DFT results

compound & space group & case & theory & remark & result & observed \\
\hline
HgHfPd & P4/nmm & - & SevenNet-l3i5 (machine-learned potential) & - & lowest optical phonon at the zone centre (negative if imaginary) 43.69 cm⁻¹ & - \\
B1 columbium carbide & - & - & BEEF-vdW & - & calculated band gap 0.00 eV & band gap = 0 eV (NaCl type, a metal, no gap) \\
PtMn & P4/mmm & +0.8% uniaxial strain along [001] & r2SCAN meta-GGA & - & density 14.03 g/cm³; mean distance to the nearest neighbour 2.723 Å; shortest distance from Pt to its first shell of neighbours 2.723 Å; longest distance from Pt to its first shell of neighbours 2.832 Å; mean transverse strain -0.330 % & - \\
HfCu2Al & P63/mmc & - & r2SCAN+D3(BJ)-ATM & - & density of states within about 0.2 eV of the Fermi level 0.302 states/eV per atom & - \\
CoPtF6 & R-3 & -0.8% biaxial strain in the (10-10) plane & r2SCAN meta-GGA & - & volume 12.2 Å³ per atom & unstrained CoPtF6 (R-3): volume = 12.46 Å³/atom (diffraction) \\
Bi4Se2S & R-3m & at 3 GPa & HSE06+D3(BJ) & - & calculated band gap 0.00 eV & - \\
SnGeMnTe4 & Cm & - & PBEsol+DMFT & - & largest lasting moment of a d shell in the paramagnet 3.926 μB; largest instantaneous moment of a d shell 4.024 μB & - \\
Ta3In & P4/mmm & - & r2SCAN meta-GGA & doubtful & Drude plasma energy (in the basal plane) 4.260 eV & - \\
RbAlPH & P63mc & +3% biaxial strain in the (0001) plane & HSE06 hybrid DFT & - & volume 22.7 Å³ per atom & - \\
SnBi4Se7 & P-3m1 & - & vdW-DF-cx & - & elastic constant C33 64.03 GPa; elastic constant C44 40.56 GPa; Poisson's ratio (Hill average) 0.258 & - \\
CsMg4P2As & P4/mmm & - & DFT (PBEsol) & doubtful & static dielectric constant 13.8 & - \\
Ca2MgSbBi & Cmc21 & - & HSE06 hybrid DFT & - & calculated band gap 0.86 eV & - \\